Computed values

magnesium ruthenium oxide (MgRuO₄) (P2/c, monoclinic) / DFT-r2SCAN / lattice constant a 4.532 Å / b-axis length 5.598 Å / c-axis length 5.039 Å / theoretical density 4.924 g/cm3 / mean nearest-neighbor separation 1.885 Å / conventional unit-cell parameter β 92.22 degrees
La₆AsPSe₄ (C2/m, monoclinic) / DFT-r2SCAN / lattice constant a 22.50 Å / b-axis length 4.316 Å / c-axis length 7.492 Å / theoretical density 6.073 g/cm3 / mean nearest-neighbor separation 3.024 Å / conventional unit-cell parameter β 109.4 degrees
half-Heusler HfPdSn (F-43m, cubic), -1.2% (111) biaxial strain / DFT-r2SCAN / lattice constant a 6.287 Å / theoretical density 10.79 g/cm3 / mean nearest-neighbor separation 2.713 Å / shortest center-to-vertex distance in the Sn coordination polyhedron 2.716 Å / longest center-to-vertex distance in the Sn coordination polyhedron 2.742 Å / relative change in the (111) interplanar spacing 0.901 % [experiment: unstrained HfPdSn (F-43m): a = 6.299 Å (diffraction)]
ordered PbSi₀.₅Ge₁.₅ (Cm, monoclinic), under 4 GPa / DFT-r2SCAN / lattice constant a 13.81 Å / b-axis length 4.180 Å / c-axis length 5.974 Å / theoretical density 7.028 g/cm3 / mean nearest-neighbor separation 2.460 Å / shortest center-to-vertex distance in the Ge coordination polyhedron 2.356 Å
potassium silver gold fluoride (K₃Ag₂AuF₆) (C2/m, monoclinic) / DFT-r2SCAN (remark: doubtful: two programs disagree under PBEsol) / lattice constant a 6.520 Å
EuSn₂ intermetallic (P-3m1, trigonal) / DFT-PBEsol / lattice constant a 4.599 Å / c-axis length 4.800 Å / theoretical density 7.355 g/cm3 / mean nearest-neighbor separation 3.009 Å / mean interatomic distance between europium and its 6 nearest neighbouring atoms 3.212 Å
AlB₂P₂As (I-4m2, tetragonal), +2% (001) biaxial strain / DFT-r2SCAN / lattice constant a 3.520 Å / c-axis length 15.04 Å / theoretical density 3.305 g/cm3 / mean nearest-neighbor separation 2.113 Å / shortest center-to-vertex distance in the Al coordination polyhedron 2.315 Å / longest center-to-vertex distance in the Al coordination polyhedron 2.315 Å
GaN (R3m), at 7.5 GPa / DFT-r2SCAN / lattice constant a 3.144 Å / c-axis length 38.47 Å / theoretical density 6.333 g/cm3 / mean nearest-neighbor separation 1.924 Å / shortest center-to-vertex distance in the Ga coordination polyhedron 1.923 Å / longest center-to-vertex distance in the Ga coordination polyhedron 1.927 Å [experiment: GaN (P63mc) at ambient pressure: density = 6.1 g/cm³ (298 K)]
strontium trisulfide (SrS₃) (Aea2, orthorhombic) / DFT-HSE06 (remark: doubtful: two programs disagree under PBEsol) / lattice constant a 6.997 Å
rock-salt strontium monoxide / DFT-r2SCAN / lattice constant a 5.169 Å / theoretical density 4.982 g/cm3 / mean nearest-neighbor separation 2.585 Å / mean interatomic distance between strontium and its 6 nearest neighbouring atoms 2.585 Å [experiment: a = 5.14 Å, density = 5.1 g/cm³ (rock-salt)]
silver copper aluminum oxide (AgCuAl₂O₄) (P-6m2, hexagonal) / DFT-r2SCAN / lattice constant a 2.864 Å / c-axis length 11.78 Å / theoretical density 5.745 g/cm3 / mean nearest-neighbor separation 1.916 Å / shortest center-to-vertex distance in the Al coordination polyhedron 1.910 Å / longest center-to-vertex distance in the Al coordination polyhedron 1.912 Å
HfTiSe₂Te₂ (P-3m1, trigonal), uniaxially strained by +1% along [11-20] / r²SCAN+D3(BJ) / lattice constant a 3.754 Å / c-axis length 12.71 Å / theoretical density 6.805 g/cm3 / mean nearest-neighbor separation 2.718 Å / shortest center-to-vertex distance in the Hf coordination polyhedron 2.841 Å / longest center-to-vertex distance in the Hf coordination polyhedron 2.848 Å
TaMo₅ intermetallic (P2/m, monoclinic), uniaxially strained by +1% along [100] / DFT-r2SCAN / lattice constant a 4.527 Å / b-axis length 4.469 Å / c-axis length 5.265 Å / theoretical density 11.41 g/cm3 / mean nearest-neighbor separation 2.729 Å / shortest center-to-vertex distance in the Ta coordination polyhedron 2.748 Å
SrRh₂B₂N (I4/mmm, tetragonal) / DFT-r2SCAN / lattice constant a 3.851 Å / c-axis length 10.15 Å / theoretical density 7.260 g/cm3 / mean nearest-neighbor separation 1.910 Å / shortest center-to-vertex distance in the Rh coordination polyhedron 2.220 Å / longest center-to-vertex distance in the Rh coordination polyhedron 2.220 Å
Ba2Ca2Au4As3P (Cm), at 2 GPa / DFT-r2SCAN / lattice constant a 18.37 Å / b-axis length 4.428 Å / c-axis length 7.673 Å / theoretical density 8.188 g/cm3 / mean nearest-neighbor separation 2.773 Å / shortest center-to-vertex distance in the Ca coordination polyhedron 3.063 Å
cesium potassium iridium bromide (Cs₂KIrBr₆) (Fm-3m, cubic) / DFT-HSE06 / lattice constant a 11.29 Å / theoretical density 4.501 g/cm3 / mean nearest-neighbor separation 2.862 Å / mean interatomic distance between cesium and its 12 nearest neighbouring atoms 4.007 Å